Calculated properties

BN (R3m)
functional: mTASK
computed electronic band gap: 6.42 eV
expt.: BN (phase not stated): band gap 6.4 eV (300 K, indirect)

cubic AcSeCl (F-43m)
functional: HSE06 hybrid DFT
computed electronic band gap: 4.46 eV

Al3PSb2 (I-4m2), +1% biaxial strain in the (110) plane, other dimensions held
functional: r²SCANh
computed electronic band gap: 1.60 eV

orthorhombic NbCuAuAgTe$_{4}$ (P222)
functional: r2SCAN meta-GGA
computed electronic band gap: 0.97 eV

rhombohedral AlBAsSb (R3m), P = 4 GPa
functional: HSEsol
computed electronic band gap: 0.00 eV

hexagonal SnCoO$_{2}$ (P6$_{3}$/mmc)
functional: HISS
computed electronic band gap: 0.00 eV

orthorhombic AlCuW$_{2}$ (Pmmm)
functional: r2SCAN meta-GGA
computed electronic band gap: 0.00 eV

zinc-blende InP (F-43m)
functional: HSEsol
computed electronic band gap: 1.46 eV
expt.: band gap 1.3 eV (p-type)

LaPtAlSi2 (I4mm)
functional: DFT (PBEsol)
computed electronic band gap: 0.00 eV

WC-type TaN
functional: HSE12s
computed electronic band gap: 0.00 eV
expt.: TaN (ε, hexagonal B35): band gap 0 eV (a metal, no gap)

trigonal SiGe (P-3m1)
functional: HSE06 hybrid DFT
computed electronic band gap: 0.77 eV
expt.: Si0.5Ge0.5 (alloy, amorphous): optical gap 1.43 eV (film, hydrogenated a-Si,Ge:H, about 50 at.% Ge, magnetron sputtered, Tauc plot)

cubic KRbSe (F-43m)
functional: r2SCAN meta-GGA
computed electronic band gap: 2.34 eV

Cu3Au-type InNi$_{3}$, -1% strain applied along the [110] axis
functional: r²SCAN-L
computed electronic band gap: 0.00 eV
expt.: unstrained InNi3 (P63/mmc): band gap 0 eV (a metal, no gap)

trigonal W$_{5}$Ti$_{4}$ (P-3m1)
functional: r²SCAN+SOC
computed electronic band gap: 0.00 eV

orthorhombic PbCsBr$_{3}$
functional: TPSS
computed electronic band gap: 3.05 eV

NbRh5 (Cmmm)
functional: HISS
computed electronic band gap: 0.00 eV

orthorhombic Al$_{4}$YCd (Immm)
functional: HSEsol+SOC
computed electronic band gap: 0.00 eV

lonsdaleite (C) (P6$_{3}$/mmc)
functional: DFT (PBEsol)
computed electronic band gap: 3.05 eV
expt.: C (diamond, Fd-3m): band gap 5.5 eV (300 K)

trigonal Al$_{4}$In$_{2}$P$_{5}$As (P3m1)
functional: r2SCAN meta-GGA
computed electronic band gap: 1.41 eV

trigonal MoVSi$_{2}$C$_{4}$ (P3m1), P = 4 GPa
functional: PBEsol+SOC
computed electronic band gap: 0.00 eV

tetragonal ZnPt$_{2}$ScLa (I-4m2)
functional: HSEsol
computed electronic band gap: 0.00 eV

ScHfP2 (R-3m)
functional: HSE06 hybrid DFT
computed electronic band gap: 0.00 eV

HgZn3S2Se2 (Pm), +3% uniaxial strain along [100], other dimensions held
functional: AM05
computed electronic band gap: 0.56 eV

tetragonal Mo$_{2}$Ti$_{2}$N$_{3}$ (I4/mmm)
functional: HSEsol
computed electronic band gap: 0.00 eV